{"compound": "Ta4NiCu3Al4", "space_group": "Amm2, orthorhombic", "system": "at a pressure of 10 GPa", "method": "GGA-PBEsol", "calculated VBM–CBM gap [eV]": 0.00}
{"compound": "TiMn2Se6", "space_group": "P-3m1, trigonal", "method": "HSE12", "calculated VBM–CBM gap [eV]": 0.00}
{"compound": "Ba5Bi2OSe", "space_group": "P4/mmm, tetragonal", "method": "SCAN", "volume per atom [A^3/atom]": 37.8}
{"compound": "Sr2CoB2O6", "space_group": "C2/m", "method": "vdW-DF", "largest atomic spin magnetic moment [μB]": 2.571}
{"compound": "BaYAg4", "space_group": "F-43m, cubic", "method": "PET-OMAD-S (machine-learned potential)", "bulk modulus K [GPa]": 59}
{"compound": "C6H9N3S2", "space_group": "P2_1, monoclinic", "method": "PET-OMAD-S+D3(BJ) (machine-learned potential)", "volume per atom [A^3/atom]": 10.8}
{"compound": "Mn4CoRh7Al4", "space_group": "P-43m", "method": "SevenNet-0 (machine-learned potential)", "lowest ω_opt(Γ) (< 0 if imaginary) [cm-1]": 80.00}
{"compound": "C9H6CrO3", "space_group": "P2_1/m, monoclinic", "method": "TASK", "calculated min. direct gap [eV]": 3.880}
{"compound": "CsCl-type VRu", "system": "[111] axis strained uniaxially by +1.2%", "method": "r²SCAN", "lattice parameter a [Å]": 2.991, "mass density [g/cm^3]": 9.439, "average nearest-neighbor distance ⟨d_NN⟩ [Å]": 2.581, "shortest Ru nearest-neighbour distance [Å]": 2.581, "first-shell Ru bond distance (max.) [Å]": 2.617, "average transverse strain [%]": -0.388, "experimental value": "unstrained VRu (Pm-3m): a = 3 Å (diffraction)"}
{"compound": "Sc2VAsO8", "space_group": "I-4", "system": "+2% uniaxial strain along [001]", "method": "DSH", "calculated min. direct gap [eV]": 5.497}
{"compound": "CaAl2ZrO6", "space_group": "P4/mmm, tetragonal", "system": "in the SrAl2ZrO6 lattice", "method": "mBJ", "reciprocal of the direction-averaged inverse hole effective mass [m₀]": 0.938}
{"compound": "Mg2GeO4", "space_group": "Imma, orthorhombic", "method": "MACE-MPA-0 (machine-learned potential)", "lowest ω_opt(Γ) (< 0 if imaginary) [cm-1]": 148.7}